Relaxed structures from a DFT study of Pt on Ge's site in GeO2 (P42/mnm)

They can include metastable forms and reference structures, such as a clean host or a free molecule. Learned potentials proposed many of the starting structures, and made any amorphous part.

A periodic cell (Ge77O156Pt, charge +1, atomic moments summing to 0.9 μB), relaxed in r2SCAN with forces of up to 0.32 eV/Å left:
234
Lattice="0 13.235 2.8701 -13.235 0 2.8701 8.8233 4.4117 11.4803" pbc="T T T"
O -5.263 0.861 1.434
Ge -2.234 2.234 1.441
O -0.861 5.263 1.434
O -0.874 0.874 1.518
O -7.476 1.348 2.867
O -11.868 1.366 2.869
O -3.067 1.352 2.873
O 1.35 1.35 2.878
O -10.176 3.059 2.87
O -5.759 3.065 2.867
O -1.352 3.067 2.873
Ge -8.819 4.416 2.87
Ge -4.417 4.418 2.87
Ge 0 4.414 2.873
O -7.476 5.759 2.87
O -3.064 5.759 2.867
O 1.346 5.76 2.869
O -5.759 7.476 2.87
O -1.348 7.477 2.867
Ge -4.416 8.819 2.87
Ge -0.003 8.82 2.87
O -3.059 10.176 2.87
O -1.367 11.869 2.87
Pt 0 13.235 2.875
O -9.691 0.858 4.304
Ge -11.005 2.23 4.334
Ge -6.617 2.206 4.303
Ge -2.212 2.212 4.312
Ge 2.207 2.206 4.318
O -12.377 3.544 4.305
O -7.969 3.55 4.303
O -3.556 3.556 4.299
O 0.858 3.553 4.306
O -9.684 5.266 4.305
O -5.271 5.272 4.301
O -0.858 5.271 4.304
Ge -11.028 6.617 4.307
Ge -6.616 6.616 4.303
Ge -2.206 6.618 4.302
Ge 2.208 6.617 4.306
O -7.962 7.961 4.304
O -3.55 7.969 4.303
O 0.861 7.973 4.303
O -9.674 9.674 4.311
O -5.265 9.685 4.305
O -0.859 9.692 4.304
Ge -6.617 11.027 4.307
Ge -2.231 11.006 4.335
O -3.545 12.376 4.305
O 0.874 12.361 4.388
O -5.76 3.065 5.735
O -1.349 3.066 5.742
O 3.066 3.064 5.745
Ge -8.815 4.419 5.741
Ge -4.412 4.412 5.731
Ge 0.001 4.413 5.741
O -7.475 5.761 5.738
O -3.064 5.761 5.735
O 1.347 5.762 5.739
O -10.17 7.477 5.74
O -5.762 7.475 5.738
O -1.348 7.48 5.735
O 3.064 7.479 5.74
Ge -8.811 8.81 5.741
Ge -4.42 8.815 5.742
Ge 0 8.822 5.742
O -11.901 10.193 5.74
O -7.476 10.17 5.74
O 1.351 10.168 5.743
O -10.193 11.901 5.74
O -5.76 11.889 5.74
O -1.351 11.886 5.748
Ge -8.819 13.238 5.739
Ge -4.414 13.235 5.744
O -10.163 3.072 5.755
O -3.072 10.163 5.756
Ge 0 13.235 5.808
Ge -6.619 2.205 7.169
Ge -2.206 2.206 7.175
O -7.963 3.556 7.174
O -3.553 3.552 7.163
O 0.861 3.555 7.176
O 5.272 3.556 7.175
O -9.68 5.272 7.175
O -5.27 5.27 7.162
O -0.857 5.272 7.174
O 3.554 5.271 7.175
Ge -6.616 6.615 7.174
Ge -2.205 6.619 7.168
Ge 2.206 6.618 7.175
O -7.961 7.961 7.177
O -3.555 7.963 7.174
O 0.859 7.966 7.176
O -9.674 9.674 7.171
O -5.272 9.68 7.175
O -0.856 9.684 7.176
O 3.554 9.681 7.173
Ge -11.002 11.001 7.181
Ge -6.617 11.027 7.176
Ge -2.206 11.029 7.189
Ge 2.211 11.023 7.182
O -7.973 12.374 7.173
O -3.553 12.377 7.177
O 0.861 12.373 7.204
O -5.271 14.093 7.175
O -0.863 14.098 7.204
O -5.758 3.064 8.601
O -1.345 3.063 8.609
O 3.068 3.064 8.615
Ge -8.822 4.413 8.609
Ge -4.41 4.411 8.584
Ge 0.002 4.412 8.608
Ge 4.41 4.412 8.608
O -7.477 5.761 8.608
O -3.063 5.758 8.6
O 1.35 5.759 8.611
O 5.758 5.763 8.608
O -5.761 7.477 8.607
O -1.348 7.477 8.605
O 3.067 7.476 8.611
Ge -8.818 8.818 8.613
Ge -4.413 8.823 8.609
Ge 0.001 8.824 8.611
Ge 4.407 8.829 8.608
O -7.479 10.171 8.61
O -3.064 10.17 8.615
O 1.349 10.169 8.613
O -10.169 11.884 8.613
O -5.762 11.888 8.61
O -1.348 11.888 8.62
O 3.065 11.886 8.613
Ge -8.821 13.235 8.613
Ge -4.414 13.234 8.612
Ge -0.001 13.236 8.636
Ge 4.411 13.234 8.611
O -7.48 14.583 8.606
O -3.067 14.583 8.612
O 1.347 14.583 8.619
O -3.549 3.549 10.016
O 0.86 3.554 10.045
O -5.273 5.274 10.016
O -0.859 5.269 10.044
O 3.561 5.273 10.047
Ge -6.622 6.623 10.039
Ge -2.206 6.618 10.032
Ge 2.205 6.619 10.044
Ge 6.591 6.645 10.04
O -7.966 7.966 10.048
O -3.555 7.962 10.045
O 0.86 7.967 10.045
O 5.263 7.972 10.05
O -5.271 9.681 10.045
O -0.856 9.684 10.046
O 3.55 9.686 10.044
Ge -6.618 11.028 10.045
Ge 2.204 11.032 10.047
O -7.966 12.376 10.046
O -3.555 12.374 10.047
O 5.268 12.374 10.046
O -9.684 14.091 10.046
O -5.272 14.092 10.045
O 3.551 14.091 10.046
Ge -2.207 11.028 10.052
O 0.858 12.376 10.058
O -0.859 14.094 10.057
Ge 2.207 15.442 10.052
Ge -4.412 4.411 11.412
Ge 0.002 4.412 11.477
Ge 4.408 4.409 11.481
O 5.781 5.745 11.481
O -3.061 5.761 11.473
O 1.349 5.758 11.481
O -5.763 7.478 11.478
O -1.34 7.484 11.464
O 3.065 7.477 11.48
O 7.49 7.454 11.481
Ge -4.412 8.825 11.478
Ge 0.008 8.832 11.479
Ge 4.399 8.836 11.479
O -7.476 10.168 11.481
O -3.064 10.167 11.485
O 1.35 10.172 11.482
O 5.758 10.17 11.48
O -5.759 11.885 11.482
O -1.348 11.886 11.486
O 3.063 11.885 11.483
Ge -4.413 13.233 11.479
Ge 0 13.235 11.489
Ge 4.404 13.227 11.479
O -7.478 14.582 11.476
O -3.063 14.581 11.479
O 1.349 14.582 11.485
O 5.752 14.575 11.465
O -5.284 5.284 12.834
O -0.866 5.27 12.915
Ge -2.18 6.642 12.886
Ge 2.206 6.62 12.914
O -3.553 7.955 12.917
O 0.854 7.962 12.915
O 5.262 7.973 12.91
O -5.273 9.674 12.917
O -0.861 9.677 12.917
O 3.55 9.686 12.916
Ge -6.619 11.03 12.915
Ge -2.206 11.029 12.918
Ge 2.205 11.031 12.917
Ge 6.616 11.03 12.914
O -3.554 12.376 12.916
O 0.86 12.375 12.919
O 5.273 12.381 12.916
O -5.27 14.094 12.915
O -0.856 14.091 12.921
O 3.557 14.096 12.917
O 7.965 14.103 12.915
Ge -6.619 15.441 12.902
Ge -2.199 15.435 12.909
Ge 2.206 15.441 12.918
Ge 6.593 15.417 12.886
O 5.279 16.788 12.917
Ge -4.411 13.233 14.348
O -3.06 14.581 14.348
O -5.761 16.297 14.343
O -1.345 16.295 14.348
Ge -4.409 8.827 14.351
O -3.064 10.17 14.353
O -5.758 11.887 14.351
O -1.347 11.887 14.353
Ge 0.006 13.229 14.351
O 1.348 14.582 14.353
O 3.065 16.299 14.353
O -3.539 16.774 15.704
O -3.551 12.384 15.786
Ge -2.178 15.413 15.78
O 0.852 16.786 15.786

A periodic cell (Ge31O64Pt, charge +2), relaxed in HSE06 with forces of up to 0.46 eV/Å left:
96
Lattice="0 8.8233 -5.7402 8.8233 0 -5.7402 -8.8233 0 -5.7402" pbc="T T T"
O 0.863 7.961 -15.73
O -1.352 7.474 -14.346
Ge 0.002 8.822 -14.277
O 0.856 3.54 -12.913
O -0.851 5.261 -12.916
Ge -2.205 6.62 -12.903
Ge 2.212 6.612 -12.912
O -3.564 7.974 -12.916
O 0.859 7.965 -12.897
O 5.284 7.967 -12.913
O -1.342 3.04 -11.482
Ge 0.007 4.419 -11.482
O -3.063 5.762 -11.482
O 1.359 5.755 -11.481
O -5.785 7.484 -11.482
O -1.352 7.473 -11.482
O 3.068 7.465 -11.481
Ge 4.405 8.817 -11.482
O 5.261 3.563 -10.051
O 3.562 5.263 -10.05
Ge -2.205 6.62 -10.06
Ge 2.211 6.612 -10.051
O 0.858 7.966 -10.063
O -0.862 0.863 -9.994
Ge 2.237 2.237 -10.003
Ge -2.254 2.254 -10.045
O 0.857 3.539 -10.05
O -3.567 3.567 -10.049
O -5.258 5.259 -10.049
O -0.851 5.261 -10.048
Ge -6.573 6.574 -10.044
Ge 6.587 6.586 -10.003
O -3.564 7.974 -10.048
O 5.285 7.967 -10.05
O -3.061 1.358 -8.613
O 1.351 1.352 -8.605
O 5.76 1.359 -8.613
O -5.756 3.069 -8.632
O -1.358 3.062 -8.612
O 3.068 3.07 -8.591
O 7.464 3.064 -8.613
Ge -4.413 4.413 -8.605
Ge -0.001 4.413 -8.612
Ge 4.412 4.412 -8.618
O -7.466 5.762 -8.611
O -3.069 5.756 -8.632
O 1.357 5.763 -8.611
O 5.755 5.756 -8.591
O -5.762 7.467 -8.611
O -1.352 7.473 -8.618
O 3.061 7.467 -8.611
O -5.286 0.859 -7.173
O -0.859 0.859 -7.16
O 3.563 0.851 -7.176
Ge -6.589 2.238 -7.219
Ge -2.212 2.213 -7.173
Ge 2.204 2.206 -7.163
Ge 6.572 2.252 -7.18
O -3.563 3.563 -7.173
O 0.85 3.565 -7.176
O 5.257 3.567 -7.174
O -5.262 5.262 -7.172
O -0.858 5.287 -7.173
O 3.566 5.258 -7.175
Ge -2.238 6.589 -7.219
Ge 2.253 6.571 -7.178
O 0.863 7.961 -7.231
Ge -4.406 0.009 -5.742
Ge 0 0.001 -5.741
O -7.487 1.337 -5.74
O 5.784 1.342 -5.742
O -3.069 1.361 -5.742
O 1.351 1.352 -5.742
O -5.783 3.042 -5.742
O -1.361 3.07 -5.742
O 3.062 3.064 -5.742
Ge -4.412 4.413 -5.742
Ge -0.008 4.406 -5.742
Ge 4.411 4.413 -5.741
O -3.041 5.784 -5.742
O 1.34 5.786 -5.742
O -1.337 7.488 -5.74
O -5.285 0.858 -4.31
O -0.86 0.861 -4.325
O 3.563 0.851 -4.307
Ge -2.213 2.214 -4.311
Ge 2.204 2.206 -4.32
O 0.849 3.564 -4.307
O -0.857 5.285 -4.31
Ge -4.412 0.001 -2.871
Ge -0.003 0.003 -2.945
Ge 4.411 0.001 -2.871
O 1.351 1.352 -2.878
Ge -0.001 4.413 -2.871
O -0.866 0.867 -1.496
Pt -0.002 0.003 -0.008

A periodic cell (Ge31O64Pt, charge +1, net moment 1 μB), relaxed in HSE06 with forces of up to 0.43 eV/Å left:
96
Lattice="0 8.8233 -5.7402 8.8233 0 -5.7402 -8.8233 0 -5.7402" pbc="T T T"
O 0.868 7.956 -15.709
O -1.357 7.469 -14.341
Ge 0.002 8.822 -14.294
O 0.854 3.546 -12.916
O -0.853 5.261 -12.915
Ge -2.206 6.619 -12.908
Ge 2.212 6.612 -12.912
O -3.565 7.971 -12.915
O 0.858 7.965 -12.898
O 5.278 7.969 -12.916
Pt 0 0.001 -11.475
O -1.343 3.043 -11.482
Ge 0.003 4.413 -11.482
O -3.062 5.762 -11.482
O 1.357 5.756 -11.481
O -5.782 7.483 -11.482
O -1.353 7.472 -11.482
O 3.067 7.467 -11.481
Ge 4.411 8.821 -11.482
O 5.261 3.563 -10.05
Ge -2.206 6.619 -10.056
Ge 2.211 6.613 -10.051
O 0.857 7.967 -10.063
O -0.866 0.867 -9.975
Ge -2.234 2.235 -10.043
Ge 2.228 2.228 -10.015
O 0.855 3.544 -10.048
O -3.563 3.563 -10.049
O -5.262 5.263 -10.05
O -0.853 5.261 -10.049
O 3.561 5.263 -10.05
Ge -6.593 6.593 -10.041
Ge 6.596 6.596 -10.014
O -3.564 7.971 -10.049
O 5.279 7.969 -10.048
O -3.066 1.359 -8.608
O 1.356 1.357 -8.601
O 5.756 1.36 -8.617
O -5.756 3.069 -8.627
O -1.359 3.067 -8.608
O 3.067 3.069 -8.597
O 7.463 3.068 -8.617
Ge -4.413 4.413 -8.609
Ge 0 4.413 -8.612
Ge 4.412 4.412 -8.614
O -7.464 5.757 -8.606
O -3.069 5.756 -8.627
O 1.358 5.759 -8.615
O 5.755 5.756 -8.597
O -5.757 7.465 -8.606
O -1.357 7.468 -8.622
O 3.064 7.466 -8.615
O -5.28 0.857 -7.176
O -0.858 0.859 -7.161
O 3.563 0.854 -7.175
Ge -6.596 2.23 -7.209
Ge -2.212 2.212 -7.173
Ge 2.205 2.207 -7.167
Ge 6.592 2.231 -7.181
O -3.563 3.562 -7.174
O 0.852 3.565 -7.175
O 5.262 3.562 -7.174
O -5.262 5.262 -7.173
O -0.856 5.281 -7.176
O 3.562 5.263 -7.174
Ge -2.23 6.597 -7.209
Ge 2.232 6.591 -7.18
O 0.863 7.961 -7.246
Ge -4.412 0.004 -5.742
Ge -0.001 0.001 -5.742
O 5.781 1.343 -5.741
O -7.471 1.354 -5.743
O -3.068 1.359 -5.742
O 1.352 1.353 -5.742
O -5.776 3.049 -5.741
O -1.358 3.069 -5.743
O 3.061 3.063 -5.742
Ge -4.412 4.413 -5.742
Ge -0.004 4.413 -5.742
Ge 4.411 4.413 -5.742
O -3.048 5.776 -5.742
O 1.341 5.782 -5.742
O -1.353 7.472 -5.743
O -5.279 0.856 -4.308
O -0.859 0.86 -4.326
O 3.563 0.854 -4.309
Ge -2.213 2.213 -4.312
Ge 2.205 2.207 -4.316
O 0.852 3.564 -4.309
O -0.856 5.28 -4.308
Ge -4.412 0.001 -2.872
Ge -0.003 0.004 -2.931
Ge 4.411 0.001 -2.872
O 1.356 1.357 -2.882
Ge -0.001 4.413 -2.872
O -0.867 0.868 -1.512

A periodic cell (Ge31O64Pt), relaxed in HSE06 with forces of up to 0.44 eV/Å left:
96
Lattice="0 8.8233 -5.7402 8.8233 0 -5.7402 -8.8233 0 -5.7402" pbc="T T T"
O 0.872 7.951 -15.695
O -1.361 7.464 -14.34
O 0.855 3.557 -12.92
O -0.857 5.261 -12.914
Ge -2.208 6.617 -12.913
Ge 2.211 6.613 -12.914
O -3.564 7.968 -12.913
O 0.856 7.967 -12.899
O 5.266 7.969 -12.92
Pt -0.001 0.001 -11.475
O -1.343 3.045 -11.482
Ge 0.001 4.407 -11.482
O -3.063 5.762 -11.482
O 1.356 5.758 -11.482
O -5.781 7.483 -11.482
O -1.355 7.471 -11.482
O 3.065 7.469 -11.482
O -0.856 5.261 -10.05
Ge -2.208 6.617 -10.051
O -3.564 7.968 -10.05
O 0.857 7.967 -10.065
O -0.872 0.874 -9.954
Ge -2.213 2.213 -10.04
Ge 2.217 2.219 -10.034
O -3.559 3.559 -10.05
O 0.854 3.557 -10.043
O 5.263 3.561 -10.047
O -5.266 5.267 -10.05
O 3.56 5.264 -10.047
Ge -6.612 6.612 -10.04
Ge 2.211 6.613 -10.05
Ge 6.605 6.606 -10.034
O 5.266 7.969 -10.043
Ge -0.001 0.001 -8.569
O -3.071 1.361 -8.604
O 1.36 1.361 -8.6
O 5.753 1.361 -8.62
O -5.757 3.068 -8.619
O -1.362 3.073 -8.603
O 3.066 3.068 -8.605
O 7.463 3.071 -8.62
Ge -4.412 4.413 -8.611
Ge 0 4.413 -8.612
Ge 4.411 4.413 -8.612
O -7.463 5.753 -8.604
O -3.067 5.757 -8.619
O 1.36 5.753 -8.62
O 5.756 5.758 -8.605
O -5.753 7.464 -8.604
O -1.361 7.465 -8.623
O 3.07 7.464 -8.62
O 0.869 7.953 -7.267
O -5.267 0.857 -7.18
O -0.857 0.858 -7.159
O 3.563 0.858 -7.173
Ge -6.605 2.22 -7.19
Ge -2.212 2.212 -7.173
Ge 2.207 2.208 -7.173
Ge 6.611 2.212 -7.183
O -3.561 3.561 -7.176
O 0.855 3.564 -7.173
O 5.265 3.558 -7.174
O -5.264 5.264 -7.176
O -0.855 5.268 -7.18
O 3.557 5.267 -7.174
Ge -2.219 6.606 -7.19
Ge 2.211 6.613 -7.183
Ge -4.418 0.003 -5.742
Ge -0.001 0.001 -5.742
Ge 4.416 -0.001 -5.742
O 5.78 1.343 -5.741
O -7.437 1.388 -5.743
O -3.066 1.357 -5.742
O 1.354 1.355 -5.742
O -5.759 3.067 -5.741
O -1.357 3.067 -5.742
O 3.062 3.064 -5.742
Ge -4.412 4.413 -5.742
Ge -0.002 4.418 -5.742
Ge 4.411 4.413 -5.742
O -3.066 5.759 -5.742
O 1.342 5.781 -5.742
O -1.388 7.438 -5.743
O -5.267 0.857 -4.303
O -0.857 0.859 -4.325
O 3.563 0.857 -4.31
Ge -2.212 2.212 -4.31
Ge 2.207 2.208 -4.311
O 0.855 3.564 -4.31
O -0.856 5.268 -4.303
Ge -4.412 0.001 -2.872
Ge -0.001 0.001 -2.916
Ge 4.411 0.001 -2.872
O 1.36 1.361 -2.883
Ge -0.001 4.413 -2.872
O -0.871 0.872 -1.527

A periodic cell (Ge31O64Pt, charge +2), relaxed in DD-RSH-CAM with forces of up to 0.26 eV/Å left:
96
Lattice="0 8.8233 -5.7402 8.8233 0 -5.7402 -8.8233 0 -5.7402" pbc="T T T"
O 0.861 7.963 -15.721
O -1.36 7.466 -14.343
Ge 0.006 8.819 -14.283
O 0.851 3.536 -12.913
O -0.846 5.256 -12.916
Ge -2.205 6.62 -12.901
Ge 2.212 6.612 -12.91
O -3.57 7.98 -12.917
O 0.856 7.968 -12.897
O 5.288 7.973 -12.913
Pt 0.001 0.001 -11.478
O -1.351 3.039 -11.482
Ge 0.006 4.417 -11.482
O -3.06 5.765 -11.482
O 1.361 5.758 -11.48
O -5.786 7.474 -11.482
O -1.356 7.47 -11.482
O 3.066 7.463 -11.48
Ge 4.407 8.818 -11.482
O 0.852 3.534 -10.051
O 5.256 3.568 -10.054
O 3.566 5.258 -10.051
Ge -2.205 6.62 -10.063
Ge 2.21 6.614 -10.052
O 0.852 7.971 -10.061
O 5.29 7.972 -10.052
O -0.856 0.857 -9.994
Ge 2.242 2.24 -9.999
Ge -2.257 2.258 -10.043
O -3.57 3.571 -10.049
O -5.256 5.257 -10.05
O -0.845 5.255 -10.048
Ge -6.574 6.574 -10.039
Ge 6.584 6.581 -9.998
O -3.569 7.979 -10.047
O -3.061 1.363 -8.61
O 1.358 1.361 -8.603
O 5.759 1.364 -8.617
O -5.758 3.068 -8.636
O -1.363 3.062 -8.61
O 3.066 3.067 -8.588
O 7.459 3.065 -8.617
Ge -4.414 4.414 -8.605
Ge -0.001 4.413 -8.612
Ge 4.413 4.411 -8.618
O -7.46 5.76 -8.606
O -3.067 5.758 -8.636
O 1.361 5.764 -8.613
O 5.756 5.758 -8.588
O -5.76 7.46 -8.606
O -1.359 7.465 -8.62
O 3.06 7.463 -8.613
O 3.568 0.846 -7.176
O -5.291 0.853 -7.172
O -0.854 0.854 -7.163
Ge -6.584 2.244 -7.225
Ge -2.211 2.212 -7.172
Ge 2.204 2.205 -7.16
Ge 6.573 2.251 -7.184
O -3.567 3.567 -7.172
O 0.844 3.571 -7.177
O 5.255 3.568 -7.174
O -5.257 5.258 -7.17
O -0.853 5.291 -7.172
O 3.569 5.255 -7.175
Ge -2.244 6.585 -7.226
Ge 2.256 6.568 -7.18
O 0.854 7.97 -7.229
Ge -4.408 0.007 -5.741
Ge -0.001 0.001 -5.742
O -7.501 1.324 -5.743
O -3.067 1.363 -5.743
O 1.354 1.356 -5.742
O 5.785 1.351 -5.742
O -5.794 3.031 -5.742
O -1.362 3.068 -5.743
O 3.059 3.061 -5.742
Ge -4.412 4.413 -5.741
Ge -0.007 4.408 -5.741
Ge 4.411 4.413 -5.742
O -3.03 5.795 -5.742
O 1.349 5.786 -5.742
O -1.324 7.501 -5.743
O 3.569 0.846 -4.307
O -5.289 0.853 -4.311
O -0.857 0.858 -4.326
Ge -2.213 2.213 -4.313
Ge 2.204 2.205 -4.323
O 0.845 3.569 -4.307
O -0.852 5.289 -4.311
Ge -4.412 0.001 -2.872
Ge -0.006 0.007 -2.941
Ge 4.411 0.001 -2.872
O 1.359 1.36 -2.88
Ge -0.001 4.413 -2.872
O -0.861 0.861 -1.5

A periodic cell (Ge31O64Pt, charge +2, net moment 2 μB), relaxed in DD-RSH-CAM with forces of up to 0.24 eV/Å left:
96
Lattice="0 8.8233 -5.7402 8.8233 0 -5.7402 -8.8233 0 -5.7402" pbc="T T T"
O 0.863 7.961 -15.716
O -1.345 7.488 -14.36
Ge 0.006 4.416 -14.345
O 1.359 5.766 -14.343
O 3.057 7.465 -14.343
Ge 4.408 8.817 -14.345
Ge 0.074 8.75 -14.24
O 0.845 3.545 -12.913
O -0.856 5.264 -12.912
Ge -2.213 6.626 -12.909
Ge 2.233 6.591 -12.909
O 0.881 7.943 -12.863
O -3.558 7.981 -12.921
O 5.279 7.979 -12.913
O -1.37 3.045 -11.482
Ge 0.018 4.428 -11.482
O 1.378 5.744 -11.482
O -3.078 5.776 -11.482
O 3.08 7.446 -11.482
O -5.784 7.481 -11.481
O -1.356 7.471 -11.481
Ge 4.396 8.806 -11.482
O 0.844 3.542 -10.052
O -3.613 3.613 -10.054
O -0.855 5.263 -10.051
O 3.571 5.253 -10.057
Ge -2.214 6.626 -10.054
Ge 2.234 6.589 -10.056
O 0.882 7.942 -10.1
O 5.282 7.98 -10.052
O -0.858 0.859 -10.003
Ge 2.241 2.22 -10.031
Ge -2.343 2.344 -10.047
O 5.267 3.556 -10.035
O -5.28 5.281 -10.035
Ge -6.597 6.597 -10.042
Ge 6.604 6.583 -10.031
O -3.558 7.98 -10.042
Ge 0.077 8.747 -8.721
O 1.336 1.346 -8.62
O -3.046 1.362 -8.637
O 5.777 1.361 -8.586
O -1.362 3.047 -8.637
O 7.463 3.046 -8.586
O -5.77 3.063 -8.622
O 3.053 3.063 -8.601
Ge -4.431 4.432 -8.592
Ge 0.007 4.415 -8.619
Ge 4.392 4.432 -8.632
O -3.063 5.77 -8.622
O 1.36 5.765 -8.622
O 5.761 5.771 -8.601
O -1.347 7.486 -8.604
O 3.058 7.464 -8.622
Ge 4.408 8.817 -8.619
O -0.837 0.837 -7.177
O -5.254 0.857 -7.186
O 3.56 0.856 -7.172
Ge -6.584 2.221 -7.192
Ge -2.201 2.202 -7.179
Ge 2.198 2.214 -7.169
Ge 6.481 2.343 -7.176
O -3.556 3.557 -7.187
O 0.843 3.558 -7.181
O 5.21 3.614 -7.169
O -5.253 5.253 -7.168
O -0.857 5.255 -7.186
O 3.543 5.281 -7.188
Ge -2.22 6.585 -7.193
Ge 2.223 6.601 -7.181
O 0.864 7.96 -7.249
Ge -4.409 0.006 -5.741
Ge -0.006 0.006 -5.741
O -7.42 1.364 -5.742
O -3.046 1.351 -5.741
O 1.353 1.356 -5.741
O 5.779 1.371 -5.742
O -1.351 3.046 -5.742
O -5.756 3.054 -5.742
O 3.048 3.078 -5.742
Ge -4.391 4.391 -5.742
Ge -0.005 4.409 -5.741
Ge 4.352 4.472 -5.742
O -3.054 5.757 -5.742
O 1.343 5.784 -5.741
O -1.364 7.42 -5.742
Pt 0.003 8.821 -5.743
O -0.835 0.835 -4.306
O -5.252 0.858 -4.297
O 3.561 0.855 -4.311
Ge -2.2 2.201 -4.303
Ge 2.198 2.214 -4.314
O 0.843 3.558 -4.302
O -0.858 5.253 -4.297
O 1.338 1.347 -2.864
O -0.859 0.86 -1.478

A periodic cell (Ge31O64Pt, charge +1, net moment 1 μB), relaxed in DD-RSH-CAM with forces of up to 0.52 eV/Å left:
96
Lattice="0 8.8233 -5.7402 8.8233 0 -5.7402 -8.8233 0 -5.7402" pbc="T T T"
O 0.864 7.959 -15.707
O -1.361 7.465 -14.339
Ge 0.002 8.822 -14.295
O 0.852 3.547 -12.916
O -0.849 5.257 -12.915
Ge -2.207 6.618 -12.907
Ge 2.212 6.612 -12.912
O -3.569 7.976 -12.915
O 0.855 7.969 -12.899
O 5.276 7.972 -12.916
Pt 0 0.001 -11.474
O -1.348 3.042 -11.482
Ge 0.003 4.412 -11.482
O -3.059 5.765 -11.482
O 1.36 5.759 -11.481
O -5.783 7.477 -11.482
O -1.357 7.468 -11.482
O 3.064 7.464 -11.481
Ge 4.412 8.821 -11.482
O 5.257 3.566 -10.051
O 3.565 5.259 -10.051
Ge -2.207 6.618 -10.057
Ge 2.211 6.613 -10.051
O 0.853 7.971 -10.063
O -0.862 0.863 -9.973
Ge -2.235 2.235 -10.043
Ge 2.227 2.227 -10.01
O 0.852 3.546 -10.048
O -3.566 3.566 -10.049
O -5.259 5.26 -10.049
O -0.849 5.257 -10.049
Ge -6.593 6.593 -10.041
Ge 6.597 6.596 -10.01
O -3.568 7.976 -10.049
O 5.277 7.971 -10.048
O -3.064 1.364 -8.608
O 1.36 1.361 -8.599
O 5.759 1.365 -8.617
O -5.759 3.067 -8.628
O -1.364 3.065 -8.608
O 3.065 3.066 -8.596
O 7.459 3.065 -8.617
Ge -4.413 4.413 -8.609
Ge 0 4.413 -8.612
Ge 4.412 4.412 -8.614
O -7.46 5.759 -8.606
O -3.066 5.759 -8.628
O 1.362 5.762 -8.615
O 5.758 5.759 -8.596
O -5.759 7.461 -8.606
O -1.361 7.464 -8.624
O 3.062 7.462 -8.615
O 3.567 0.85 -7.175
O -5.279 0.854 -7.176
O -0.854 0.855 -7.161
Ge -6.597 2.23 -7.214
Ge -2.212 2.212 -7.173
Ge 2.206 2.207 -7.167
Ge 6.592 2.231 -7.181
O -3.566 3.566 -7.173
O 0.848 3.569 -7.175
O 5.259 3.565 -7.174
O -5.258 5.259 -7.172
O -0.853 5.279 -7.175
O 3.564 5.26 -7.175
Ge -2.229 6.597 -7.214
Ge 2.233 6.591 -7.18
O 0.859 7.965 -7.248
Ge -4.413 0.004 -5.742
Ge -0.001 0.001 -5.742
O -7.478 1.347 -5.743
O 5.782 1.348 -5.741
O -3.065 1.362 -5.743
O 1.356 1.357 -5.742
O -5.785 3.04 -5.741
O -1.362 3.066 -5.743
O 3.058 3.06 -5.742
Ge -4.412 4.413 -5.742
Ge -0.004 4.413 -5.742
Ge 4.411 4.413 -5.742
O -3.04 5.785 -5.741
O 1.347 5.783 -5.742
O -1.346 7.479 -5.743
O 3.567 0.849 -4.309
O -5.277 0.854 -4.308
O -0.856 0.856 -4.326
Ge -2.213 2.213 -4.312
Ge 2.206 2.207 -4.317
O 0.848 3.568 -4.309
O -0.853 5.278 -4.308
Ge -4.412 0.001 -2.872
Ge -0.003 0.004 -2.93
Ge 4.411 0.001 -2.872
O 1.36 1.361 -2.884
Ge -0.001 4.413 -2.872
O -0.863 0.863 -1.514
